C10H10N4 (P21212): calculated and measured properties

Volume. Calculations give 8.72 Å³/atom with r2SCAN+rVV10. In the lab it is 9.58 Å³/atom (300 K, diffraction).